Simulation summary

Calculations on monoclinic ordered Rb0.5K0.5GeCl3 (#4) with r²SCAN+rVV10 yield a V/N of 27.7 Å³/atom. Calculations on trigonal LaH2I (#164) with r²SCAN+rVV10 yield a V/N of 20.8 Å³/atom. With PBEsol+U+V, we obtain for trigonal Mn2VCl6 (#162) (element: Mn) a mean linear-response U of 5.25 eV, a metal–ligand Hubbard ⟨V⟩ (LR) of 0.04 eV and a fraction of d character at the top of the valence band in PBEsol+U+V of 20 %. Experiment gives ZnSiO3 (phase not stated) a formation enthalpy of -1260 kJ/mol (298 K). Calculations on ilmenite-type zinc metasilicate with DFT (PBE) yield an E_form of -2.11 eV/atom. Calculations on LiRhO2 (Fd-3m) with HSE06 hybrid DFT yield a calculated minimum direct energy gap of 3.37 eV. With DFT (PBEsol), we obtain for triclinic potassium hexabromostannate (#1) a V/N of 37.6 Å³/atom. With HSE06 hybrid DFT, we obtain for chalcopyrite BeSnAs2 an E_form of -0.25 eV/atom. Calculations on monoclinic Mg2ScO2(BO3) (#8) with r2SCAN meta-GGA yield a theoretical density of 3.38 g/cm3, a formation energy ΔEcp relative to the most competing phases of 28 meV/atom and a cohesive energy of 6.23 eV/atom. When LuOI (P4/nmm) is measured, the volume is 22.80 Å³/atom (293 K, diffraction). With r²SCAN+rVV10, we obtain for rhombohedral lutetium oxyiodide (#166) a V/N of 22.2 Å³/atom. With r²SCAN+rVV10, we obtain for orthorhombic CsLiBeTe2 (#67) a theoretical density of 4.56 g/cm3, a formation energy ΔEcp relative to the most competing phases of -39 meV/atom and a cohesive energy of 3.25 eV/atom. Calculations on CsMn2PO (Cmcm) with r²SCAN+rVV10 yield an E_form of -1.16 eV/atom. With r2SCAN meta-GGA, we obtain for orthorhombic magnesium aluminum oxide (#63) a net magnetic moment μ of 0.00 Bohr magnetons per atom. With r2SCAN meta-GGA, we obtain for tetragonal KMn2Be2As3 (#99) a net magnetic moment μ of 0.00 Bohr magnetons per atom. Calculations on hexagonal NiTaS2 (#186) (treated as non-magnetic) with r2SCAN meta-GGA yield a V/N of 15.5 Å³/atom. With r²SCAN+rVV10, we obtain for rhombohedral CuCoO3 (#148) an E_form of -1.04 eV/atom. Calculations on rhombohedral FeIr(BO3)2 (#148) with r²SCAN+U yield a theoretical density of 6.64 g/cm3 and a formation energy ΔEcp relative to the most competing phases of 56 meV/atom. With r2SCAN meta-GGA, we obtain for orthorhombic LaMnGa (#38) a theoretical density of 6.22 g/cm3, a formation energy ΔEcp relative to the most competing phases of 26 meV/atom, a cohesive energy of 3.77 eV/atom and an electronic DOS g(EF) of 0.27 per eV per atom. With r²SCAN+U, we obtain for monoclinic MnB2O4 (#7) an E_form of -2.47 eV/atom. Calculations on rhombohedral Tl2MnVCl6 (#148) with r²SCAN+U yield a net magnetic moment μ of 0.80 Bohr magnetons per atom. Calculations on tetragonal Zr2As (#139) with r2SCAN meta-GGA yield a V/N of 19.7 Å³/atom. With r2SCAN meta-GGA, we obtain for tetragonal K2LiLaP2 (#115) a net magnetic moment μ of 0.00 Bohr magnetons per atom. With DFT (PBEsol), we obtain for double perovskite strontium yttrium tantalate a net magnetic moment μ of 0.00 Bohr magnetons per atom. With HSE06 hybrid DFT, we obtain for tetragonal SrAg2SiS4 (#121) a calculated minimum direct energy gap of 2.34 eV. Calculations on NiS3 (P21) with DFT (PBE) yield a theoretical density of 2.59 g/cm3, a formation energy ΔEcp relative to the most competing phases of 33 meV/atom and a cohesive energy of 3.68 eV/atom. With r²SCAN+rVV10, we obtain for Ba2ThP2 (R-3m) a V/N of 36.7 Å³/atom. With r2SCAN meta-GGA, we obtain for Li8VO6 (R-3) (remark: the magnetic order is undecided) a largest atom-resolved magnetic moment of 0.79 μ_B, a Js of 0.10 T and an energy change from FM to the most stable non-FM ordering of 1 meV per magnetic atom. Calculations on orthorhombic EuRe2B6 (#71) with r2SCAN meta-GGA yield a bulk modulus of 256 GPa. Calculations on ThSbN (I4/mmm) with r2SCAN meta-GGA yield a theoretical density of 8.62 g/cm3, a formation energy ΔEcp relative to the most competing phases of 8 meV/atom, a cohesive energy of 5.89 eV/atom and an electronic DOS g(EF) of 0.18 per eV per atom. When AlSb (F-43m) is measured, the band gap is 1.58 eV (indirect). Calculations on aluminum antimonide with HSE06 with spin-orbit coupling yield a HSE06+SOC band gap of 1.54 eV, an energy separation between the VBM and the split-off band in HSE06 of 0.722 eV, a spin splitting at the top of the valence band with the HSE06 hybrid functional of 0.000 meV, a CB-edge spin splitting Δc from HSE06 of 1 meV, a valence-band-edge valley splitting calculated with HSE06 of 0.000 meV and an Eg^dir − Eg (HSE06+SOC) of 0.56 eV. With r2SCAN meta-GGA, we obtain for Li4CaMgO4 (P-3m1) a theoretical density of 2.77 g/cm3, a formation energy ΔEcp relative to the most competing phases of 43 meV/atom and a cohesive energy of 4.53 eV/atom. With DFT (PBE), we obtain for tetragonal Hf4OsCu3 (#141) a net magnetic moment μ of 0.00 Bohr magnetons per atom. With DFT (PBE), we obtain for triclinic Mn2F5 (#2) a largest atom-resolved magnetic moment of 3.83 μ_B, a Js of 0.00 T and an energy change from FM to the most stable non-FM ordering of -20 meV per magnetic atom.